Computed values

Q: What does r²SCAN give for TiO(SO₄) (Pnma, No. 62)?
A: The calculated band gap Eg is 2.59 eV.

Task: estimate the r²SCAN result for Lu₂BeSi(100) (P2₁/m, No. 11).
Answer: work function φ 3.01 eV

Q: What does r²SCAN+rVV10 give for γ-Ca₂SiO₄ (Pnma, No. 62)?
A: The volumetric mass density is 3.01 g/cm3, the E_hull (compound itself excluded from the hull) is -21 meV/atom and the cohesive energy per atom is 6.32 eV per atom.
Measurements on it find a density of 2.97 g/cm³ (γ (olivine structure), 293 K).

Task: estimate the r²SCAN result for Ni₅Si₃ (P6₃/mcm, No. 193).
Answer: calculated band gap Eg 0.00 eV

Task: estimate the r²SCAN result for ScAu₁₅ (Im3̄m, No. 229).
Answer: magnetic moment 0.00 μB/atom

Q: What does AFQMC on the volume (with the RPA's size correction) give for TlSe-type TlInS2 (I4/mcm)?
A: The bulk modulus from auxiliary-field quantum Monte Carlo is 35.4 GPa, the equilibrium volume V0 from auxiliary-field QMC is 25.20 Å3/atom and the volume correction ΔV/V from AFQMC is -3.6 %.
Experimentally, TlInS2 (P63/mmc) has a volume of 23.63 Å³/atom (diffraction).

Task: estimate the r²SCAN result for Pd₅P(113̄) (C2/m, No. 12).
Answer: work function φ 4.79 eV

Q: What does r²SCAN+rVV10 give for AgAlO₂ (P6₃/mmc, No. 194)?
A: The volume per atom is 10.9 Å3/atom.
Experiment gives AgAlO2 (P63/mmc) a volume of 11.09 Å³/atom (diffraction).

Q: What does HSE06 with independent particles give for CdSiAsP (I212121) (wavelength: 589)?
A: The HSE06 high-frequency dielectric constant in the independent-particle approximation is 9.16.

Task: estimate the r²SCAN+rVV10 result for MgSiAsP (Cc).
Answer: formation energy -0.46 eV per atom

Task: estimate the r²SCAN result for CaMn2Ge2 (I4/mmm).
Answer: magnetic moment 0.00 μB/atom

Task: estimate the G₀W₀@r²SCAN result for Cs3YF6 (I4/mmm).
Answer: calculated minimum direct gap minus fundamental gap from G0W0, excluding exciton binding 0.04 eV

Q: What does HSE give for RbInBr₂ (R3̄m, No. 166)?
A: The calculated band gap Eg is 3.36 eV.

Q: What does G₀W₀@r²SCAN, before the exciton give for HfZrO₄ (P2₁/c, No. 14)?
A: The calculated QP gap Eg (G₀W₀, no e–h interaction) is 5.90 eV.

Q: What does r²SCAN give for CdAsP (I2₁2₁2₁, No. 24)?
A: The volumetric mass density is 5.07 g/cm3, the E_hull (compound itself excluded from the hull) is 30 meV/atom and the cohesive energy per atom is 2.59 eV per atom.

Q: What does r²SCAN give for Lu₄Zr₃O₁₂ (P1̄, No. 2)?
A: The magnetic moment is 0.00 μB/atom.

Q: What does r²SCAN give for the (100) surface of LiGeBO4 (I-4)?
A: The valence band maximum below the vacuum level is 7.70 eV.

Task: estimate the a learned potential, quasi-harmonic to first order, on a structure that the potential relaxed and DFT didn't result for sanmartinite (ZnWO₄).
Answer: MLIP-predicted CLTE at T = 300 K, averaged over the three axes 7.6 ppm/°C, linear thermal expansivity α averaged over 300–1000 K with a machine-learned force field 8.8 ppm/°C, Grüneisen parameter γ at 300 K (MLIP) 1.28 and thermal pressure coefficient at 300 K from a machine-learning potential 3.59 MPa/K
In experiments on it, the linear thermal expansion coefficient is 8 10⁻⁶/K (powder, along a, 300 K, synchrotron and neutron diffraction).

Task: estimate the r²SCAN+rVV10 result for AgGaTeSe (I2₁2₁2₁, No. 24).
Answer: formation energy -0.40 eV per atom

Task: estimate the r²SCAN result for Mn₂CoPb (Imm2, No. 44).
Answer: volumetric mass density 9.61 g/cm3, E_hull (compound itself excluded from the hull) 377 meV/atom, cohesive energy per atom 3.29 eV per atom and Fermi-level density of states 0.57 per eV per atom

Q: What does r²SCAN+U give for Cu₂CoSiO₅ (C2/m, No. 12)?
A: The calculated lowest direct bandgap is 1.13 eV.

Q: What does r²SCAN+DMFT at 600 K with U = 6 eV and a fixed double counting, paramagnetic give for MnCu₂Ag (Fm3̄m, No. 225) (u: 6.0, double counting: fixed, bands: r2scan, kelvin: 600)?
A: The Eg (DMFT, paramagnetic) is 0.0 eV, the largest dynamically screened local magnetic moment along a single axis in the paramagnetic phase (DMFT) is 3.62 μB and the maximum instantaneous local moment along a single axis (DMFT) is 3.73 μB.

Q: What does r²SCAN give for CsNaS (P4/nmm, No. 129)?
A: The shear modulus μ is 12 GPa and the Young modulus is 30 GPa.

Q: What does r²SCAN give for CsCl-type YAl(111)?
A: The work function φ is 3.63 eV.